compound  symmetry  case  theory  remark  result  measured
t-elemental selenium  -  +2% uniaxial strain along [0001]  PBE+D3(BJ)  -  calculated bandgap energy 0.21 eV  unstrained Se (P3121): band gap 1.8 eV (0 K)
Sr2YSbO6  I4/m, tetragonal  -  DFT (PBE)  -  atomic volume 14.5 Å³/atom  -
Ti4CrFe2Pt  R3m, rhombohedral  -  SevenNet-0 (machine-learned potential)  -  softest optical mode frequency at q = 0 (negative if unstable) 65.48 cm⁻¹  -
MgZn4O5  Imm2, orthorhombic  +2.4% uniaxial strain along [010]  DFT (r2SCAN)  -  conduction-band effective mass 0.23 mₑ  -
Nb4CAs3  Pmmm, orthorhombic  -  SevenNet-0 (machine-learned potential)  without LO-TO splitting  highest-frequency Γ mode without LO–TO splitting 521 cm⁻¹  -
BaPSe3  P21/c, monoclinic  +1.6% uniaxial strain along [001], other dimensions held  DFT (PBE)  -  directionally averaged hole effective mass (harmonic mean) 1.175 mₑ; strain energy per atom 0.990 meV atom⁻¹; axial stress under uniaxial loading (tensile positive) 0.681 GPa  -
KLaRu2O6  P4/mmm  -  SCAN  -  density of states N(E) averaged over approximately E_F ± 0.2 eV 0.710 states/eV per atom  -
GaB7N4P4  Pmm2, orthorhombic  -  PET-OMAD-S+D3(BJ) (machine-learned potential)  -  atomic volume 11.9 Å³/atom  -
Pb3BPO3  P63/mmc, hexagonal  -  SevenNet-0 (machine-learned potential)  -  Hill shear modulus 20.55 GPa; aggregate Young's modulus Y (VRH) 55.28 GPa; single-crystal elastic constant C11 111.2 GPa; single-crystal elastic constant C12 66.54 GPa; single-crystal elastic constant C13 34.13 GPa; single-crystal elastic constant C33 71.55 GPa  -
LaH3O3  P63, hexagonal  -  DFT (PBEsol)  -  static relative permittivity 16.4  -
Na2LiGa3S3Se3  P31c, trigonal  -  WC  -  directionally averaged hole effective mass (harmonic mean) 0.455 mₑ  -
PbSc2SnO6  P4/mmm  -  PET-OMat-S (machine-learned potential)  without LO-TO splitting  highest-frequency Γ mode without LO–TO splitting 655 cm⁻¹  -
TlPbI3 (thallium lead triiodide)  Pm-3m, cubic  -  DFT (PBE)  -  bulk modulus B_0 15 GPa  -
Al2Ni  Fm-3m, cubic  -  WC  -  density of states N(E) averaged over approximately E_F ± 0.2 eV 0.432 states/eV per atom; avg. Fermi velocity v_F 8.928 10⁵ m/s  -
PdPt2NiSi4  Pm, monoclinic  -  DFT (r2SCAN)  -  density of states N(E) averaged over approximately E_F ± 0.2 eV 0.274 states/eV per atom  -
MnCoPt3Ni3  P-4m2  -  SevenNet-l3i5 (machine-learned potential)  -  bulk modulus B_0 212 GPa  -
L10 FePt  P4/mmm  -1% biaxial strain in the (001) plane  DFT (PBE)  without LO-TO splitting  highest-frequency Γ mode without LO–TO splitting 232 cm⁻¹  -
Sr2TiNbO6  I4/m, tetragonal  +3% biaxial strain in the (001) plane, other dimensions held  DFT (PBEsol)  -  ⟨d_NN⟩ 2.164 Å; shortest Ti–X distance (X in the first shell) 1.973 Å; maximum first-shell Ti–neighbour separation r_max 2.030 Å  -
GaAlPSb  R3m, rhombohedral  -1.5% biaxial strain in the (0001) plane  DFT (PBEsol)  -  lattice strain perpendicular to the (0001) planes 0.759 %  -
CaTaO3  Pm-3m, cubic  -  DFT (PBEsol)  -  density of states N(E) averaged over approximately E_F ± 0.2 eV 0.226 states/eV per atom; Hill shear modulus 58.18 GPa; aggregate Young's modulus Y (VRH) 159.3 GPa; single-crystal elastic constant C11 428.5 GPa; single-crystal elastic constant C12 90.36 GPa; single-crystal elastic constant C44 22.89 GPa  -
GaAl4Sb5  Imm2  -0.75% biaxial strain in the (100) plane  DFT (PBEsol)  -  maximum first-shell Ga–neighbour separation r_max 2.653 Å; lattice strain perpendicular to the (100) planes 0.499 %  -
Sc4InN5  R-3m, rhombohedral  -3% biaxial strain in the (0001) plane  DFT (PBE)  doubtful: the gap is so narrow that the bands may be inverted  conduction-band effective mass 0.35 mₑ  -
ScBN2  Pmm2  on the lattice of AlBN2  rev-vdW-DF2  -  density of states N(E) averaged over approximately E_F ± 0.4 eV 0.116 states/eV per atom  -
Hf3ZrO8  Cmmm, orthorhombic  -  DFT (PBEsol)  doubtful  conduction-band effective mass 0.88 mₑ  -
MgZn2O3  I-4m2, tetragonal  -  DFT (PBE)  -  calculated bandgap energy 1.50 eV  MgZn2O3 (alloy, P63mc): band gap 3.99 eV (film, optical transmission)
TiNbCN  P4/mmm, tetragonal  -  PET-OMat-S (machine-learned potential)  -  single-crystal elastic constant C44 149.1 GPa; VRH Poisson's ratio 0.251; longitudinal sound velocity v_l (polycrystalline) 8.896 km s⁻¹; polycrystalline shear wave velocity 5.132 km s⁻¹; Debye temperature from elastic wave velocities 772.0 K  TiNbCN (alloy, Fm-3m): Poisson's ratio 0.22 (sound velocity)
Nb2O5 (niobia)  Cm, monoclinic  -  HSE06@PBE  -  calculated minimum direct band gap 4.642 eV  Nb2O5 (orthorhombic, Pbam): band gap 3.5 eV
TiV2RuO6  R3, rhombohedral  -0.5% biaxial strain in the (0001) plane  DFT (PBEsol)  -  atomic volume 9.9 Å³/atom  -
CaTiMoO6  P312, trigonal  -  AM05  doubtful  directionally averaged hole effective mass (harmonic mean) 1.882 mₑ  -
ReFePt2  Pmmm  -  PET-OMat-S (machine-learned potential)  not the ground state  atomic volume 14.5 Å³/atom  -
In4PAs2Sb  Cm, monoclinic  -  DFT (PBEsol)  doubtful  Hill shear modulus 25.26 GPa; aggregate Young's modulus Y (VRH) 65.53 GPa; VRH Poisson's ratio 0.297; hardness (Vickers, empirical estimate) 3.815 GPa; longitudinal sound velocity v_l (polycrystalline) 4.003 km s⁻¹; polycrystalline shear wave velocity 2.152 km s⁻¹  -
Hf2Zr2TiN5  R-3m, rhombohedral  -0.5% biaxial strain in the (0001) plane  DFT (PBEsol)  -  density of states N(E) averaged over approximately E_F ± 0.2 eV 0.359 states/eV per atom; strain energy per atom 0.917 meV atom⁻¹; mean in-plane stress (negative in compression) -2.506 GPa  -